DFT results

| formula | space group | case | method | remark | highest zone-center phonon [cm⁻¹] | experiment |
|---|---|---|---|---|---|---|
| CuPt-ordered AlGaAs2 | - | at 1.5 GPa | r2SCAN | without LO-TO splitting | 372 | - |
| Ga6N2P3As | P3m1, No. 156 | - | r2SCAN | without LO-TO splitting | 623 | - |
| L10 PtCo | - | -2.4% uniaxial strain along [110] | MACE-MPA-0 (machine-learned potential) | without LO-TO splitting | 194 | - |
| BI3 (boron triiodide) | P63/m, No. 176 | at 8 GPa | vdW-DF-C09 | without LO-TO splitting | 715 | - |
| Co-Ni-Al compound Co2NiAl | P4/mmm, No. 123 | -3% uniaxial strain along [110] | HSE03 | without LO-TO splitting | 363 | - |
| V-Pd compound V8Pd | I4/mmm, No. 139 | - | PBEsol | without LO-TO splitting | 332 | - |
| In3Ga2As2Bi3 | R3m, No. 160 | - | r2SCAN | without LO-TO splitting | 231 | - |
| ZnBeSi2As4 | I-4, No. 82 | - | N12 | without LO-TO splitting | 545 | - |
| ScSO | Cmce, No. 64 | - | PET-MAD-S 1.6+D3(BJ) (machine-learned potential) | without LO-TO splitting | 617 | - |
| TiSnPtS6 (titanium tin platinum sulfide) | R3, No. 146 | - | rVV10 | without LO-TO splitting | 318 | - |
| BaAg2Sn2 | I4/mmm | -1.5% biaxial strain in the (100) plane | r2SCAN | without LO-TO splitting | 161 | - |
| W-Ta compound W3Ta | Pmm2, No. 25 | - | PBEsol | without LO-TO splitting | 245 | - |
| Nb-Ga compound Nb2Ga | I4/mmm, No. 139 | - | PBEsol+SOC | without LO-TO splitting | 211 | - |
| FeNbO4 | Pnc2 | on the lattice of ScNbO4 | r2SCAN | without LO-TO splitting | 786 | unstrained FeNbO4 (monoclinic, ordered wolframite type, P2/c): highest zone-centre phonon = 818 cm⁻¹ (powder, Raman) |
| SnBaLi2Te2Se2 | Fmm2, No. 42 | on the lattice of Li2SrSnTe2Se2 | r2SCAN | without LO-TO splitting | 342 | - |
| BaLuO6Br | P312 | - | MACE-MPA-0 (machine-learned potential) | without LO-TO splitting | 629 | - |
| Hf-Ni-Cu-In compound HfNiCuIn | F-43m, No. 216 | - | r2SCAN | without LO-TO splitting | 182 | - |
| Cs4SSe | P4/mmm, No. 123 | - | PBEsol | without LO-TO splitting | 152 | - |
| cristobalite-type boron phosphate | I-4, No. 82 | at 4 GPa | r2SCAN | without LO-TO splitting | 1123 | - |
| ZnTiO3 (zinc metatitanate) | Cmc21, No. 36 | - | PBEsol | without LO-TO splitting | 760 | - |
| CdNi2AuN (cadmium nickel gold nitride) | P4/mmm, No. 123 | - | r2SCAN | without LO-TO splitting | 526 | - |
| SrSbAs | P3m1, No. 156 | - | SevenNet-l3i5 (machine-learned potential) | doubtful; without LO-TO splitting | 85 | - |
| ZnCd4S4Se | R3m, No. 160 | +1.2% biaxial strain in the (0001) plane | r2SCAN | without LO-TO splitting | 316 | - |
| Ta-W-Ru compound Ta2WRu | Fm-3m, No. 225 | - | r2SCAN | without LO-TO splitting | 213 | - |